Calculations on Fe₃Rh [Fm3̄m, #225] with DFT-PBEsol yield a mean atomic volume of 12.1 A^3/atom.
Calculations on BiSeI (bismuth selenoiodide) [P2₁/m, #11] with r²SCAN+D4 yield a mean atomic volume of 36.5 A^3/atom. Experimentally, BiSeI (Pnma) has a volume of 32.34 Å³/atom (293 K, diffraction).
With PET-OMat-S (machine-learned potential), we obtain for Heusler MnCo₂Ge (+1.5% biaxial strain in the (001) plane) a mean atomic volume of 11.9 A^3/atom.
With MACE-MPA-0 (machine-learned potential), we obtain for GaBiS₂ [R3̄m, #166] a mean atomic volume of 25.0 A^3/atom.
With DFT-PBEsol, we obtain for NbNi₈ [I4/mmm, #139] a mean atomic volume of 11.0 A^3/atom.
With r²SCAN-L, we obtain for Nb₄N₃ [Cmmm, #65] a mean atomic volume of 12.0 A^3/atom.
Calculations on ZrCo₅NiGe₆ [Cmm2, #35] (-1% biaxial strain in the (010) plane) with DFT-PBEsol yield a mean atomic volume of 12.7 A^3/atom.
With DFT-PBEsol, we obtain for BaNiO3 [P63mc] (+2.25% biaxial strain in the (0001) plane) a mean atomic volume of 13.6 A^3/atom. In experiments on unstrained BaNiO3 (P63mc), the volume is 13.20 Å³/atom (diffraction).
Calculations on CrMn₂I₆ [C2/m, #12] (+0.5% biaxial strain in the (001) plane) with BEEF-vdW yield a mean atomic volume of 37.4 A^3/atom.
Calculations on TiW₄Si₃C₈ [P3m1, #156] with DFT-PBEsol yield a mean atomic volume of 11.8 A^3/atom.
With DFT-PBEsol, we obtain for SmSF [P4/nmm, #129] (at 8 GPa) a mean atomic volume of 15.7 A^3/atom. When SmSF (P4/nmm) at ambient pressure is measured, the volume is 17.18 Å³/atom (diffraction).
With DFT-r2SCAN, we obtain for Nb₂WCo₄Ag [Pmmm, #47] (+1.5% uniaxial strain along [100]) a mean atomic volume of 13.4 A^3/atom.
With DFT-r2SCAN, we obtain for Fe₄CoNi₂ [Fmm2, #42] (+3% biaxial strain in the (001) plane) a mean atomic volume of 11.7 A^3/atom.
Calculations on Sc₄In₃N₇ [I4/mmm, #139] (I4/mmm order with 57% unlike pairs) with DFT-HSE06 yield a mean atomic volume of 11.9 A^3/atom.
With DFT-HSE06, we obtain for Ti₇Ni₆ [R3̄m, #166] (+1.5% biaxial strain in the (0001) plane) (remark: doubtful: the cell's symmetry or starting geometry may have kept it from a lower structure) a mean atomic volume of 13.5 A^3/atom.
With DFT-r2SCAN, we obtain for La₂Lu₂Ge₂O [I4/mmm, #139] a mean atomic volume of 23.4 A^3/atom.
Calculations on Zr₆RuGa₂ [P6̄2m, #189] with OFR2 yield a mean atomic volume of 19.8 A^3/atom.
Calculations on TiNbMo₅ [Fmm2, #42] (-0.5% uniaxial strain along [010]) with DFT-r2SCAN yield a mean atomic volume of 16.1 A^3/atom.
With PET-OMat-S (machine-learned potential), we obtain for tetragonal calcium titanate perovskite a mean atomic volume of 11.5 A^3/atom. In experiments on CaTiO3 (I4/mcm), the volume is 11.76 Å³/atom (298 K, diffraction).
Calculations on O3-NaCoO2 [R-3m] with PET-OMat-S (machine-learned potential) yield a mean atomic volume of 9.6 A^3/atom.
With PET-OMat-S+D3(BJ) (machine-learned potential), we obtain for C₈H₂Cl₄O₄ [C2/m, #12] (at 4.5 GPa) a mean atomic volume of 11.8 A^3/atom.
Calculations on Ga₃BN₂P₂ [P3m1, #156] (at 6 GPa) with DFT-PBEsol yield a mean atomic volume of 13.3 A^3/atom.
Calculations on Y₂Al₃ [Cmcm, #63] with DFT-r2SCAN yield a mean atomic volume of 22.3 A^3/atom.
With rVV10, we obtain for C₂N₄O₄S₃ [C2/c, #15] (at 1.5 GPa) a mean atomic volume of 13.8 A^3/atom. In the lab, C2N4O4S3 (C2/c) at ambient pressure shows a volume of 15.61 Å³/atom (293 K, diffraction).